Calculated properties

## BiCuSe2 [Pnma], As replacing Se (4-fold site), 1 in 16
r2SCAN results
unit-cell edge length a: 6.550 angstrom
lattice parameter b: 4.104 angstrom
unit-cell parameter c: 14.98 angstrom
mean dopant–neighbour distance over the 2 closest atoms: 2.357 angstrom
lattice volume change on a per-atom basis: 0.145 %

## InPd3Hf2 [P-3m1], Cd replacing In, 1 in 6
r2SCAN results
unit-cell edge length a: 4.644 angstrom
unit-cell parameter c: 11.47 angstrom
mean dopant–neighbour distance over the 14 closest atoms: 3.050 angstrom
lattice volume change on a per-atom basis: -0.186 %

## TaIrSi [Pnma], Ag substituting for Ir, 25% Ag
r2SCAN results
unit-cell edge length a: 6.416 angstrom
lattice parameter b: 3.787 angstrom
unit-cell parameter c: 7.374 angstrom
mean dopant–neighbour distance over the 4 closest atoms: 2.489 angstrom
lattice volume change on a per-atom basis: 1.765 %

## SnRuMg2 [P6_3/mmc]
r2SCAN results
unit-cell edge length a: 4.544 angstrom
unit-cell parameter c: 8.631 angstrom
calculated density: 5.774 g/cm³
mean nearest-neighbour distance: 2.720 angstrom
shortest interatomic distance d_min: 2.624 angstrom

## LaCu2Ga3 [P6/mmm], Sn substituting for Ga, 1 in 18
r2SCAN results
unit-cell edge length a: 5.436 angstrom
unit-cell parameter c: 4.094 angstrom
mean dopant–neighbour distance over the 8 closest atoms: 2.781 angstrom
lattice volume change on a per-atom basis: 1.580 %

## Ru2HfSi2 [I4/mmm]
r2SCAN results
unit-cell edge length a: 4.068 angstrom
unit-cell parameter c: 9.262 angstrom
calculated density: 9.464 g/cm³
mean nearest-neighbour distance: 2.484 angstrom
shortest interatomic distance d_min: 2.333 angstrom

## SnPbSTe [P1], I replacing Te (next to 2 Pb and 4 Sn), 1 in 8
PBEsol results
unit-cell edge length a: 4.256 angstrom
lattice parameter b: 7.377 angstrom
unit-cell parameter c: 7.667 angstrom
mean dopant–neighbour distance over the 6 closest atoms: 3.306 angstrom
lattice volume change on a per-atom basis: 0.632 %

## RhCrTi2 [P4/mmm]
r2SCAN results
unit-cell edge length a: 3.024 angstrom
unit-cell parameter c: 6.167 angstrom
calculated density: 7.378 g/cm³
mean nearest-neighbour distance: 2.616 angstrom
shortest interatomic distance d_min: 2.594 angstrom

## TiW2Si2C5 [R3m], N replacing C (site 3 of 5), 1 in 20
r2SCAN results
unit-cell edge length a: 3.142 angstrom
unit-cell parameter c: 41.48 angstrom
mean dopant–neighbour distance over the 4 closest atoms: 2.020 angstrom
lattice volume change on a per-atom basis: -0.492 %

## Mo3TiTe8 [Cm]
r2SCAN+rVV10 results
unit-cell edge length a: 7.184 angstrom
lattice parameter b: 27.96 angstrom
unit-cell parameter c: 3.577 angstrom

## Cu4Ag [P4/nmm], Co replacing Cu (site 3 of 4), 6.25% Co
PBEsol results
unit-cell edge length a: 2.698 angstrom
unit-cell parameter c: 17.02 angstrom
mean dopant–neighbour distance over the 12 closest atoms: 2.614 angstrom
lattice volume change on a per-atom basis: -0.370 %

## In4Ag15Sb [P4/mmm]
r2SCAN results
unit-cell edge length a: 4.191 angstrom
unit-cell parameter c: 21.12 angstrom

## ordered Mg0.2Cd0.8O [I-4]
r2SCAN results
unit-cell edge length a: 7.853 angstrom
unit-cell parameter c: 4.999 angstrom

## SnRu5Sc6 [Immm]
r2SCAN results
unit-cell edge length a: 4.562 angstrom
lattice parameter b: 6.615 angstrom
unit-cell parameter c: 13.64 angstrom
calculated density: 7.211 g/cm³
mean nearest-neighbour distance: 2.751 angstrom
shortest interatomic distance d_min: 2.725 angstrom

## Zn3Au4Ti [P4/mmm], Cu replacing Au, 1 in 16
r2SCAN results
unit-cell edge length a: 4.402 angstrom
unit-cell parameter c: 6.536 angstrom
mean dopant–neighbour distance over the 8 closest atoms: 2.691 angstrom
lattice volume change on a per-atom basis: -1.060 %

## CdCu2Yb5 [Fmmm]
PBEsol results
unit-cell edge length a: 10.72 angstrom
lattice parameter b: 10.74 angstrom
unit-cell parameter c: 13.79 angstrom

## AuKTe2 [P4/mbm]
HSE06 results
unit-cell edge length a: 8.350 angstrom
unit-cell parameter c: 3.993 angstrom
calculated density: 5.861 g/cm³
mean nearest-neighbour distance: 2.935 angstrom
shortest interatomic distance d_min: 2.661 angstrom

## VKCl6 [F-43m], W replacing vanadium, 1 in 4
r2SCAN results
unit-cell edge length a: 9.734 angstrom
mean dopant–neighbour distance over the 6 closest atoms: 2.301 angstrom
lattice volume change on a per-atom basis: 1.197 %

## Cu2GeTe3 [Cm], Re substituting for Ge, 1 in 5
r2SCAN results
unit-cell edge length a: 7.311 angstrom
lattice parameter b: 12.61 angstrom
unit-cell parameter c: 4.263 angstrom
mean dopant–neighbour distance over the 4 closest atoms: 2.547 angstrom
lattice volume change on a per-atom basis: -0.705 %

## Ni3SmGe3 [I4/mmm]
PBEsol results
unit-cell edge length a: 4.110 angstrom
unit-cell parameter c: 24.91 angstrom
expt.: a = 4.066, c = 25.137 Å

## ordered Si3.5Ge2.5C [C2], Ga replacing Si (site 2 of 4), 14.3% Ga
r2SCAN results
unit-cell edge length a: 11.62 angstrom
lattice parameter b: 5.274 angstrom
unit-cell parameter c: 8.155 angstrom
average distance from the impurity site to its closest neighbour: 2.087 angstrom
lattice volume change on a per-atom basis: 1.476 %

## V2NiSe6 [C2/m], Hf replacing vanadium, 1 in 6
r2SCAN+D3(BJ) results
unit-cell edge length a: 12.40 angstrom
lattice parameter b: 3.274 angstrom
unit-cell parameter c: 10.15 angstrom
mean dopant–neighbour distance over the 7 closest atoms: 2.670 angstrom
lattice volume change on a per-atom basis: 3.163 %

## SrSi2-type BaSi2
r2SCAN results
unit-cell edge length a: 6.737 angstrom
expt.: a = 6.715 Å (cubic SrSi2 type, metastable phase)

## ZrHf3S7Te [P3m1]
r2SCAN+D3(BJ) results
unit-cell edge length a: 3.669 angstrom
unit-cell parameter c: 24.08 angstrom

## Al7Cu2NiPt2 [Cm]
PBEsol results
remark: doubtful: the k-mesh, or the interpolation on it, may be too coarse
unit-cell edge length a: 6.996 angstrom
lattice parameter b: 4.045 angstrom
unit-cell parameter c: 13.72 angstrom

## Al2Co2RhIrMn2 [P-4m2]
r2SCAN results
unit-cell edge length a: 4.152 angstrom
unit-cell parameter c: 5.866 angstrom

## Sn4Zn2Sr3 [C2/m], Al replacing Sn (3-fold site), 1 in 12
PBEsol results
unit-cell edge length a: 11.87 angstrom
lattice parameter b: 4.675 angstrom
unit-cell parameter c: 9.035 angstrom
mean dopant–neighbour distance over the 3 closest atoms: 2.712 angstrom
lattice volume change on a per-atom basis: -0.560 %

## PtSn2HfSe8 [P3m1]
r2SCAN+D3(BJ) results
unit-cell edge length a: 3.773 angstrom
unit-cell parameter c: 24.08 angstrom

## Cu2Sr5O8 [I4/mmm]
HSE06 results
unit-cell edge length a: 8.070 angstrom
unit-cell parameter c: 6.509 angstrom

## ordered Zr0.5Ti0.5Se2 [P2/m], N replacing Se (next to 2 Ti and 1 Zr), 1 in 16
r2SCAN+D3(BJ) results
unit-cell edge length a: 6.028 angstrom
lattice parameter b: 3.641 angstrom
unit-cell parameter c: 6.305 angstrom
mean dopant–neighbour distance over the 3 closest atoms: 1.966 angstrom
lattice volume change on a per-atom basis: -2.577 %

## Ag3KTe2 [C2/m]
r2SCAN results
unit-cell edge length a: 17.47 angstrom
lattice parameter b: 4.578 angstrom
unit-cell parameter c: 9.186 angstrom
calculated density: 6.109 g/cm³
mean nearest-neighbour distance: 2.917 angstrom
conventional unit cell angle β: 113.9 deg
expt.: a = 17.43, b = 4.587, c = 9.044 Å (published crystal structure, on the paper's own axes)

## SnSi5 [P1], Ge substituting for Si (site 8 of 10), 1 in 30
r2SCAN results
unit-cell edge length a: 3.977 angstrom
lattice parameter b: 7.976 angstrom
unit-cell parameter c: 8.928 angstrom
mean dopant–neighbour distance over the 4 closest atoms: 2.432 angstrom
lattice volume change on a per-atom basis: 0.325 %